At the rSCAN level, InN4Sc2Y (space group Pmm2) (-1% biaxial strain in the (001) plane) shows a V/N of 12.4 Å³ per atom.

According to rigid-ion Morse (force field), anatase-type O2Sn (space group I4_1/amd) (-3% uniaxial strain along [110]) has a V/N of 13.1 Å³ per atom. When unstrained O2Sn (P42/mnm) is measured, the volume is 11.92 Å³/atom (diffraction).

At the WC level, Al2AsP (space group R3m) (-2.4% biaxial strain in the (0001) plane) shows a V/N of 20.9 Å³ per atom.

At the GGA-PBE level, AuCu2PdSn2 (space group I4mm) shows a V/N of 17.9 Å³ per atom.